How well do first-principles methods describe L21 ZrNi2In?

Lattice constant a
- calculated, GGA-PBEsol: 6.231 Å
- calculated, r²SCAN: 6.271 Å
- expt.: 6.288 Å